Simulation summary

crystal  symmetry  case  theory  remark  result  experimental value
Zr<sub>2</sub>GaN  No. 166  -  r2SCAN  -  formation energy from the elements -1.2 eV atom⁻¹  -
TiVN<sub>2</sub>  No. 12  -  r2SCAN  doubtful: a missing or small moment may come from starting with too little spin, or none  DOS within ~0.4 eV of E<sub>F</sub> 0.565 states/eV per atom; highest zone-center phonon frequency of the computed cell 611.9 1/cm  -
Li4TiS4  I-42m  -  HSE06+BSE  -  E<sub>b</sub> (lowest direct exciton) 1.529 eV; E<sub>opt</sub> (first bright exciton) 2.684 eV  -
Rh<sub>2</sub>In<sub>3</sub>  No. 164  uniaxial strain ε = -2.4% along [0001]  HSE06  -  computed energy band gap 0.0 eV  -
La<sub>2</sub>ZnNiO<sub>6</sub>  No. 148  -  GW (G0W0 from HSE06)  -  computed minimum direct band gap 3.268 eV  -
Cs<sub>3</sub>F<sub>2</sub>Br  No. 164  -  r2SCAN+SOC  -  V/N 33 A^3/atom  -
Ag2PbSnCl6  R3  -  PBE0  -  computed energy band gap 4.8 eV  -
Hf<sub>5</sub>Te  No. 12  -  rev-vdW-DF2  -  DOS within ~0.2 eV of E<sub>F</sub> 0.939 states/eV per atom  -
ZrPtSe<sub>2</sub>Te<sub>2</sub>  No. 156  uniaxial strain ε = +0.75% along [11-20]  r2SCAN+D3(BJ)  without LO-TO splitting  top zone-centre optical mode 241 1/cm  -
Cs<sub>2</sub>Rb<sub>2</sub>Br<sub>3</sub>I  No. 65  -  r2SCAN+D3(BJ)-ATM  -  CBM effective mass 0.38 m_e  -
Pt<sub>3</sub>GeSi<sub>2</sub>  No. 8  with the lattice vectors of Pt<sub>3</sub>PdSi<sub>2</sub>  r2SCAN+rVV10  -  DOS within ~0.2 eV of E<sub>F</sub> 0.338 states/eV per atom  -
TiVCr<sub>4</sub>  No. 216  -  HSE06  -  computed energy band gap 0.0 eV  -
YZn<sub>3</sub>Ga<sub>4</sub>  No. 123  -  PET-OMat-S (machine-learned potential)  -  C<sub>44</sub> 26.76 GPa; polycrystalline Poisson's ratio ν (Hill average) 0.336; v<sub>L</sub> (polycrystal) 3.892 km/s; transverse sound velocity v<sub>t</sub> of the polycrystalline aggregate 1.933 km/s; Debye temperature (elastic) 243.3 K  -
MgHgSn<sub>2</sub>As<sub>2</sub>P<sub>2</sub>  No. 5  -  HSE06  -  computed energy band gap 0.9 eV  -
TiTe<sub>2</sub>  No. 186  +1.5% (0001) biaxial strain  rVV10  -  V/N 29 A^3/atom  unstrained TiTe2 (P-3m1): volume = 26.76 Å³/atom (diffraction)
V<sub>3</sub>Mo<sub>2</sub>  No. 166  uniaxial strain ε = -1.5% along [0001]  r2SCAN+SOC  -  DOS within ~0.2 eV of E<sub>F</sub> 0.911 states/eV per atom; E(ε) − E(0) 1.627 meV per atom; tension-positive uniaxial stress -1.857 GPa  -
BaCd<sub>2</sub>Sb  No. 99  -  HSE06  -  computed energy band gap 0.0 eV  -
TiNbRu<sub>2</sub>  No. 123  shear strain of +2.4% between the [100] and [001] directions  PET-OMAD-S (machine-learned potential)  without LO-TO splitting  top zone-centre optical mode 253 1/cm  -
Zn2TiPbO6  R3  -  PBEsol  -  B<sub>0</sub> 169 GPa  -
LiAg<sub>5</sub>In<sub>2</sub>Al<sub>4</sub>Se<sub>12</sub>  No. 82  -  MACE-MPA-0 (machine-learned potential)  -  C<sub>44</sub> 20.51 GPa; highest zone-center phonon frequency of the computed cell 355.2 1/cm; mixing energy relative to Ag<sub>3</sub>InAl<sub>2</sub>Se<sub>6</sub> and Li<sub>3</sub>InAl<sub>2</sub>Se<sub>6</sub> in the I-4 structure 0.141 meV per atom; polycrystalline Poisson's ratio ν (Hill average) 0.351; v<sub>L</sub> (polycrystal) 3.624 km/s; transverse sound velocity v<sub>t</sub> of the polycrystalline aggregate 1.734 km/s  -
PdSn<sub>2</sub>  No. 225  -  RPA@r2SCAN  -  formation energy from the elements -0.4 eV atom⁻¹  PdSn2 (I41/acd): formation enthalpy = -150 kJ/mol (at 300 K, by direct drop calorimetry)
HgCd<sub>3</sub>STe<sub>3</sub>  No. 160  -  HISS  -  V/N 32 A^3/atom  -
Al<sub>3</sub>PAs<sub>2</sub>  No. 139  -  MACE-MPA-0 (machine-learned potential)  -  formation energy from the elements -0.3 eV atom⁻¹  -
Zr<sub>2</sub>TiIr<sub>2</sub>In<sub>3</sub>  No. 38  -  HSE06  doubtful  DOS within ~0.2 eV of E<sub>F</sub> 0.183 states/eV per atom  -